Task: estimate the DFT (PBE) result for InSn (C2/m).
Answer: cell volume per atom 27.9 Å³ per atom

Q: What does DFT (PBE) give for TaNb2N3 (R32)?
A: The cell volume per atom is 10.9 Å³ per atom.

Q: What does DFT (PBE) give for MoW2O9 (P-3m1)?
A: The cell volume per atom is 14.1 Å³ per atom.

Task: estimate the DFT (PBEsol) result for ScGa3N4 (Pm-3m, cubic).
Answer: cell volume per atom 10.0 Å³ per atom

Q: What does DFT (PBEsol) give for InGaSb2 (P3m1, trigonal)?
A: The cell volume per atom is 31.5 Å³ per atom.

Q: What does PET-MAD-S 1.6 (machine-learned potential) give for IrCuAl2 (P4/mmm, tetragonal)?
A: The cell volume per atom is 13.2 Å³ per atom.

Task: estimate the r2SCAN meta-GGA result for high-temperature BaGeO3.
Answer: cell volume per atom 17.1 Å³ per atom

Task: estimate the DFT (PBE) result for PdNiGeSi (Pmn2_1, orthorhombic).
Answer: cell volume per atom 14.5 Å³ per atom

Task: estimate the SevenNet-0 (machine-learned potential) result for ZrCoBi (F-43m, cubic).
Answer: cell volume per atom 20.4 Å³ per atom

Task: estimate the r2SCAN meta-GGA result for GeSiO4 (P2_1/c, monoclinic).
Answer: cell volume per atom 8.5 Å³ per atom

Task: estimate the DFT (PBEsol) result for gray tin (Sn).
Answer: cell volume per atom 34.9 Å³ per atom
Measurements on Sn (Fd-3m) find a volume of 34.19 Å³/atom (diffraction).

Task: estimate the DFT (PBE) result for corundum-type Ti2O3.
Answer: cell volume per atom 10.5 Å³ per atom
In the lab, it shows a volume of 10.53 Å³/atom (diffraction).

Task: estimate the PET-OMat-S (machine-learned potential) result for Mg2SiGeP4 (I-4, tetragonal).
Answer: cell volume per atom 21.9 Å³ per atom

Task: estimate the DFT (PBEsol) result for ScInGa2O6 (P-3m1).
Answer: cell volume per atom 11.3 Å³ per atom

Task: estimate the vdW-DF2 result for GeSb2Se4 (R3m).
Answer: cell volume per atom 31.0 Å³ per atom

Q: What does DFT (PBEsol) give for In2SbAs (P-4m2, tetragonal)?
A: The cell volume per atom is 31.1 Å³ per atom.